Computed values

Within r2SCAN meta-GGA, ordered Hf1.5Ti0.5SnB2 (P3m1, trigonal) is found to have a ρ(300 K) of 9.4 micro-ohm cm.
Mg6CoGe2H7 (P-3m1, trigonal) was studied in r2SCAN meta-GGA, where its magnetization M equals 0.00 μ_B/atom.
K2BeSiS4 (C2) was studied in r2SCAN meta-GGA, where its mass density equals 2.07 g/cc, its E_compound − E_competing phases equals 11 meV per atom and its cohesive energy of the solid equals 4.02 eV per atom.
Within r²SCAN+rVV10, Ca3GeTe4 (R3m) is found to have an average electron effective mass of 0.33 m0.
CaNbVO6 (P1, triclinic) was studied in PBEsol, of the electrons alone, where its real part of the refractive index equals 2.177 and its Δn equals 0.319.
PbAl3Te4 (P-3m1) was studied in r²SCAN+rVV10, where its mass density equals 5.01 g/cc, its E_compound − E_competing phases equals 65 meV per atom and its cohesive energy of the solid equals 3.43 eV per atom.
Within r2SCAN meta-GGA, ThIn (Pnma) is found to have a formation enthalpy of -0.39 eV per atom.
Within PBEsol, for the best-conducting or the mean polarisation, ordered Ba0.5Ca0.5Ge2 (P6/mmm, hexagonal) (wavelength: 800, thickness: 10) is found to have a lowest plasmon energy ħω_p (highest-conductivity or averaged polarization) of 11.93 eV.
GeF2 (P2_12_12_1, orthorhombic) was studied in rev-vdW-DF2, where its mean atomic volume equals 16.2 Å³ per atom. Experimentally, it has a volume of 16.73 Å³/atom (diffraction).
Within r²SCAN, from the Fermi surface, Sc5MgCoRu (Cm) is found to have a mean plasma energy ħω_p of 1.47 eV.
ordered Cd0.5Zn1.5NCl (Pc, monoclinic) was studied in r2SCAN meta-GGA, where its mean atomic volume equals 18.5 Å³ per atom.
Na4Li3Mo3O12Cl (P-43n, cubic) was studied in HSE06 hybrid DFT, where its calculated smallest direct band-gap energy Eg,dir equals 6.22 eV.
αII-VO(PO4) was studied in r²SCAN+rVV10, where its minimum principal component of κph(300 K) from the BTE at the r²SCAN level equals 3.90 W/m·K, its coherence fraction κC/(κP + κC) at 300 K from r2SCAN BTE calculations equals 3 %, its mean fractional phonon linewidth ⟨Γ/ω⟩ at T = 300 K from vdW-corrected r²SCAN equals 1.4 %, its κ_lat anisotropy (most conductive over least conductive direction) at T = 300 K in r2SCAN with a dispersion correction equals 3.5, its phonon mean free path at 50% cumulative lattice thermal conductivity at 300 K (BTE, r2SCAN) equals 39.0 nm and its κL (avg., isotopically pure, 300 K, r2SCAN-BTE) equals 10.31 W/m·K.
Within PET-MAD, harmonic (on a structure that the potential relaxed and DFT didn't), PbCl2 (P-62m, hexagonal) is found to have a minimum optical mode frequency at Γ from a machine-learning force field (MLFF, imaginary modes negative) of -43 cm-1, a ML-potential frequency of the top Gamma-point phonon excluding the LO shift of 243 cm-1, a phonon ω_min over cell-doubling q (ML potential, < 0 if imaginary) of -51 cm-1, a largest imaginary phonon frequency from a machine-learning potential (given as negative, 0 if none) of -51 cm-1 and a maximum phonon frequency (machine-learning potential) of 243 cm-1.
TaO(AsO4) (P2_1/c, monoclinic) was studied in evGW0 from r²SCAN, where its minimum direct band gap (evGW0) equals 6.38 eV.
Within r²SCAN+rVV10, LiScSe2 (P3m1) (remark: without LO-TO splitting) is found to have an ω_max(Γ) of 391 cm-1.